## Ga3PSb2 (Imm2), (010) biaxial strain, ε = -3.6%
r2SCAN meta-GGA results
cell length a: 4.027 Å
unit-cell edge length b: 12.79 Å
lattice parameter c: 5.680 Å
crystal density: 5.490 g/cm3
average nearest-neighbor distance ⟨d_NN⟩: 2.424 Å
shortest center-to-vertex distance in the Ga coordination polyhedron: 2.345 Å

## CaMn3O6Pt (R-3c)
r2SCAN meta-GGA results
largest on-site spin moment: 4.510 μ_B

## ThRu2Ge2 (I4/mmm), +0.8% uniaxial strain along [110]
DFT (PBEsol) results
remark: without LO-TO splitting
highest-frequency Γ mode without LO–TO splitting: 289 cm⁻¹

## ordered ZnTe0.25Se0.75 (P-43m)
DFT (PBEsol) results
atomic volume: 23.8 Å³/atom

## zinc-blende scandium(III) nitride
DFT (PBE) results
direction-averaged optical dielectric constant: 6.646
measured: ScN (Fm-3m): electronic permittivity = 8.3 (film, spectroscopic ellipsometry)

## ordered Ge0.5Si0.5O2 (P21), (001) biaxial strain, ε = +0.75%
DFT (PBE) results
calculated energy band gap: 3.99 eV

## ordered RuGe0.25Si0.75 (R3)
RPBE results
calculated lowest direct bandgap: 0.284 eV

## Bi-IV (Cmce), +3.6% shear strain between [010] and [100]
DFT (PBE) results
strain energy: 2.117 meV/atom
shear stress σ_s: 0.539 GPa